Simulation summary

| Formula | Symmetry | experiment | Method | Volume [Å³ per atom] |
|---|---|---|---|---|
| Bi2Te3-type In2Te3 | R-3m | In2Te3 (F-43m): volume = 35.18 Å³/atom (diffraction) | rev-vdW-DF2 | 30.8 |
| cubic UPb | No. 221 | UPb (I41/amd): volume = 27.57 Å³/atom (diffraction) | PBEsol | 26.4 |